Simulation summary

Compound & Space group & lab value & Method & Atomic volume [Å³ per atom] \\
\hline
tetragonal SrMoO4 & - & volume = 14.59 Å³/atom (diffraction) & GGA-PBE & 15 \\
Ti2VFe3 & P-3m1 & - & GGA-PBEsol & 12 \\
BP & R-3m & BP (F-43m): volume = 11.77 Å³/atom (diffraction) & GGA-PBE & 12 \\
hcp Ru & P63/mmc & volume = 13.57 Å³/atom (diffraction) & EAM (force field) & 14 \\
PdAu2Cu3Sn6 & R3 & - & GGA-PBEsol & 20 \\
hcp Sr & P63/mmc & Sr (Fm-3m): volume = 56.32 Å³/atom (diffraction) & GGA-PBEsol & 52 \\
Pr2SnGe2 & P4/mbm & - & GGA-PBEsol & 24 \\
PdSeS & P21/c & - & GGA-PBEsol & 20 \\
monoclinic InSe & - & - & PET-OMat-S+D3(BJ) (machine-learned potential) & 25 \\
TiGe2O6 & C222 & - & r²SCAN & 18 \\
Zr2Si & I4/mcm & volume = 19.29 Å³/atom (diffraction) & GGA-PBEsol & 19 \\
SrNi2As2 & I4/mmm & - & PET-OMat-S (machine-learned potential) & 18 \\
Ag2ReTcO8 & I-4 & - & MACE-MPA-0 (machine-learned potential) & 15 \\
Sn3Si5GeC9 & P31m & - & SevenNet-0 (machine-learned potential) & 13 \\
ordered Ga0.6In0.4Sb & R3m & - & GGA-PBEsol & 31 \\
ordered In0.6Al0.4Sb & Imm2 & - & PET-OMat-S (machine-learned potential) & 34 \\